First-principles data

Calculations on tungsten iron silicide (WFe3Si2) [P4/mmm] (+1.5% axial strain in the [100] direction) with r2SCAN meta-GGA yield an electronic density of states near the Fermi level (within about 0.2 eV) of 0.405 states/eV per atom and a uniaxial stress (+ tensile, − compressive) of 6.482 GPa.
Calculations on Ag2SiS3 [Cmc21] with PET-OMat-S (machine-learned potential) (remark: without LO-TO splitting) yield a highest Γ-point phonon frequency of 545 cm-1.
With TM, we obtain for mercury magnesium telluride (HgMg3Te4) [Amm2] a formation enthalpy of -0.6 eV/atom.
With SCAN+rVV10, we obtain for GaIn2Y3La3Ge3 [C2] a theoretical E_gap of 0.0 eV.
Calculations on B3As2Sb [P3m1] with GGA-PBEsol yield a lowest ω_opt(Γ) (< 0 if imaginary) of 97.42 cm-1, an average lattice thermal conductivity at 300 K of 313.8 W/m-K, a κph(300 K) perpendicular to the c axis of 383.5 W/m-K, a c-axis lattice thermal conductivity at 300 K of 174.3 W/m-K and an isotropic average of the lattice thermal conductivity tensor at 300 K in the absence of isotopic disorder of 370.3 W/m-K.
Calculations on indium vanadium oxide (InVO4) [Cmcm] with DFT-LDA yield a V/N of 13 Å^3/atom. In experiments on InVO4 (Cmcm), the volume is 13.53 Å³/atom (diffraction).
Calculations on intermetallic NiAg3 [P4/mmm] with HSE06 hybrid DFT yield a theoretical E_gap of 0.0 eV.
Calculations on MnCoTe [F-43m] (-3% uniaxial strain along [111]) with optB86b-vdW+SOC yield an electronic density of states near the Fermi level (within about 0.2 eV) of 0.437 states/eV per atom, a largest on-site spin moment of 3.445 μ_B and a magnitude of the largest atomic orbital magnetic moment of 0.028 μ_B.
Calculations on intermetallic MnFePt2Ni4 [C222] with GGA-PBEsol yield a V/N of 12 Å^3/atom.
With GGA-PBEsol, we obtain for nickel oxide (NiO) [R-3m] (-3% axial strain in the [1-100] direction) a net spin moment of 0.0 μ_B/atom.
With DD-RSH-CAM, we obtain for CaOF [C2/m] a theoretical minimum direct band gap of 9.554 eV.
With HSE03, we obtain for BaLaPt4 [F-43m] (on the lattice of CaLaPt4) an electronic density of states near the Fermi level (within about 0.2 eV) of 0.554 states/eV per atom.
With rSCAN, we obtain for Ga4ScZr2HfSb4 [Imm2] (remark: doubtful: it includes the strain energy of another functional's geometry) an E_mix (ref. HfSc3Ga4Sb4 and HfZr3Ga4Sb4, both I4mm) of 11.11 meV atom⁻¹.
With PET-OMat-S (machine-learned potential), we obtain for niobium tungsten carbide (Nb2W2C3) [Imm2] a lowest ω_opt(Γ) (< 0 if imaginary) of 85.79 cm-1.
With TASK, we obtain for TlNaSeS2 [Cc] a harmonic average of the effective mass of holes over crystal directions of 1.415 m_0.
Calculations on RbMgN3O6 [R3] with DD-r²SCANH yield a theoretical E_gap of 7.1 eV.
With PBEsol+SOC, we obtain for intermetallic VCr2Rh9 [P-3m1] a net spin moment of 0.2 μ_B/atom.
With GGA-PBEsol, we obtain for intermetallic HfZr2Cu [P4/mmm] ((001) plane strained biaxially by +1.6%) a lowest ω_opt(Γ) (< 0 if imaginary) of 94.91 cm-1.
With MACE-MPA-0 (machine-learned potential), we obtain for strontium yttrium oxide (Sr2Y2O5) [C2/m] (constrained to the Sr2Sc2O5 lattice) (remark: without LO-TO splitting) a highest Γ-point phonon frequency of 680 cm-1.
With DFT-LDA, we obtain for TeAsBr [P3m1] an electron effective mass m* of 0.21 m_0.
Calculations on SrNiRuSiGe [C2221] with vdW-DF3-opt2 yield an electronic density of states near the Fermi level (within about 0.4 eV) of 0.452 states/eV per atom and an E_mix (ref. SrNiRuGe2 and SrNiRuSi2, both I-4m2) of -3.370 meV atom⁻¹.
With r2SCAN meta-GGA, we obtain for CrMo2Pt6Zn3 [Cmmm] (remark: not the ground state; without LO-TO splitting) a highest Γ-point phonon frequency of 241 cm-1.
With HSE06 hybrid DFT, we obtain for intermetallic Hf3Co2Cu [P4/mmm] an electronic density of states near the Fermi level (within about 0.2 eV) of 0.658 states/eV per atom, an elastic modulus C11 of 176.6 GPa, an elastic modulus C12 of 201.5 GPa, an elastic modulus C13 of 108.3 GPa, an elastic modulus C33 of 257.7 GPa and an elastic modulus C44 of 55.22 GPa.
Calculations on intermetallic MgCd3 [Pm-3m] with MN12-SX yield an electronic density of states near the Fermi level (within about 0.2 eV) of 0.337 states/eV per atom and a mean Fermi velocity ⟨vF⟩ of 13.53 10⁵ m/s.
Calculations on Cd2Mg2Se3Te [Cm] with WC (remark: doubtful: it includes the strain energy of another functional's geometry) yield a formation enthalpy of -0.8 eV/atom.
Calculations on KRbLaBiSe4 [P2/m] with HSE06 hybrid DFT (remark: doubtful: it includes the strain energy of another functional's geometry) yield an E_mix (ref. Rb2LaBiSe4 and K2LaBiSe4, both P2/m) of 5.646 meV atom⁻¹.
Calculations on β-ZrBaF6 with r²SCAN+D3(BJ) (remark: without LO-TO splitting) yield a highest Γ-point phonon frequency of 558 cm-1.
With r2SCAN meta-GGA, we obtain for SnGe [P-3m1] a lowest ω_opt(Γ) (< 0 if imaginary) of 39.38 cm-1.
Calculations on Cd5S3Se2 [I-4m2] with Stillinger-Weber (force field) (remark: without LO-TO splitting) yield a highest Γ-point phonon frequency of 378 cm-1.
Calculations on francium rubidium silver phosphide (FrRb2Ag3P2) [R-3m] with r2SCAN meta-GGA yield a lowest ω_opt(Γ) (< 0 if imaginary) of 42.95 cm-1.
Calculations on LuNa3BrCl5 [P1] with HSE06 hybrid DFT yield an electron effective mass m* of 0.40 m_0.
With r²SCAN+SOC, we obtain for Ag2Ge4Sb5As [Cm] a V/N of 29 Å^3/atom.